Calculated properties

PBE gives Ge₂TaTi (space group Pmm2) an average DOS within approximately ±0.2 eV of the Fermi level of 0.470 states/eV per atom and a mean Fermi speed of 5.828 10⁵ m/s. rVV10 predicts that HfZrO4 (space group Pc) has a CBM effective mass of 1.53 m_e. PBEsol predicts that CN₂Ta₂W (space group Amm2) (+2.4% biaxial strain in the (100) plane, other dimensions held) has an average DOS within approximately ±0.2 eV of the Fermi level of 0.064 states/eV per atom, a strain energy per atom of 32.12 meV per atom and a half-trace of the in-plane stress tensor (compression negative) of 19.38 GPa. PBE+D3(BJ) gives S₂Se₂SnZr (space group P3m1) a cell volume per atom of 23.6 A^3/atom. r2SCAN gives F₁₂Ni₃Rb₄Zn (space group Im3̄m) a highest spin magnetic moment among all atomic sites of 1.760 μ_B. LDA gives ordered AlP₀.₅As₀.₅ (space group R3m) (-3% biaxial strain in the (0001) plane) a directionally averaged hole effective mass (harmonic mean) of 0.305 m_e. PBE+U predicts that FeGd₆Hf₃W₄ (space group P6₃/mmc) has a cell volume per atom of 22.7 A^3/atom. MACE-MPA-0 (machine-learned potential) gives Cu₇InO₄ (space group P2/m) (remark: without LO-TO splitting) a highest-frequency Γ mode without LO–TO splitting of 590 cm⁻¹. When AlGaO3 (alloy, R-3c) is measured, the band gap is 6.45 eV (film, XPS energy-loss onset). HSE06@PBE gives AlGaO₃ (space group R3m) (-1.6% biaxial strain in the (11-20) plane) a computed band gap of 4.78 eV. PBE+D3(BJ) predicts that AgNaSe (space group P4/nmm) (+0.75% biaxial strain in the (001) plane) has a strain energy per atom of 0.470 meV per atom and a half-trace of the in-plane stress tensor (compression negative) of 0.501 GPa. PBE predicts that ordered Sn₀.₁Si₀.₉ (space group R3m) has a ρ of 2.833 g cm⁻³, an average nearest-neighbor distance ⟨dNN⟩ of 2.384 Å, a unit-cell parameter a of 3.943 Å, a lattice constant c of 48.52 Å and an average of the 4 shortest interatomic distances from the Sn site of 2.539 Å. LDA predicts that MoSe₃Y (space group P3m1) (+3.6% biaxial strain in the (0001) plane, other dimensions held) has a net magnetic moment μ of 0.31 μ_B/atom. PET-OMAD-S (machine-learned potential) predicts that CaLaSn6 (space group P4/mmm) has a Hill shear modulus of 18.75 GPa, an isotropic Young's modulus in the Voigt–Reuss–Hill (VRH) scheme of 50.39 GPa, an elastic stiffness c11 of 68.25 GPa, an elastic stiffness c12 of 47.03 GPa, an elastic stiffness c13 of 46.30 GPa and an elastic stiffness c33 of 68.57 GPa. PET-MAD-S 1.6 (machine-learned potential) predicts that CuAu-ordered GaAlAs2 (space group P-4m2) has a relative energy vs. R3m ordering of 0.731 meV per atom. r2SCAN gives NbO₆Pb₂Zr (space group P4/mmm) a cell volume per atom of 13.9 A^3/atom. PBEsol predicts that a sheet of CrTe2 (+4% uniaxial strain in its plane, at right angles to a shortest lattice vector) has a net magnetic moment μ of 0.81 μ_B/atom. PBEsol predicts that C₂Mn₆SiSn (space group P4/mmm) has a net magnetic moment μ of 0.56 μ_B/atom. HSE06@PBE predicts that a two-dimensional crystal of ordered In₀.₅Ga₀.₅Se (+1% biaxial strain in its plane) has a computed band gap of 2.29 eV. PBEsol gives Pb₂S₂SnTe (space group Imm2) (remark: doubtful: the gap is so narrow that the bands may be crossed or inverted) a computed band gap of 0.04 eV. LDA gives TiSiC2 (space group P3m1) (+1% biaxial strain in the (0001) plane) a lowest zone-centre optic mode frequency (negative when imaginary) of 68.78 cm⁻¹. PBEsol predicts that yttrium orthoaluminate (space group R32) (-2% uniaxial strain along [0001]) has a CBM effective mass of 0.48 m_e. PBE gives Al6P3As2Sb (space group C2) a CBM effective mass of 0.28 m_e. Experimentally, unstrained TiN (Fm-3m) has a volume of 9.51 Å³/atom (diffraction). PBE gives osbornite (titanium nitride) (+2% biaxial strain in the (110) plane) a cell volume per atom of 9.9 A^3/atom. PBEsol gives Cs4BaBr6 (space group R-3c) (+1.2% uniaxial strain along [11-20]) a computed minimum direct band gap of 4.534 eV.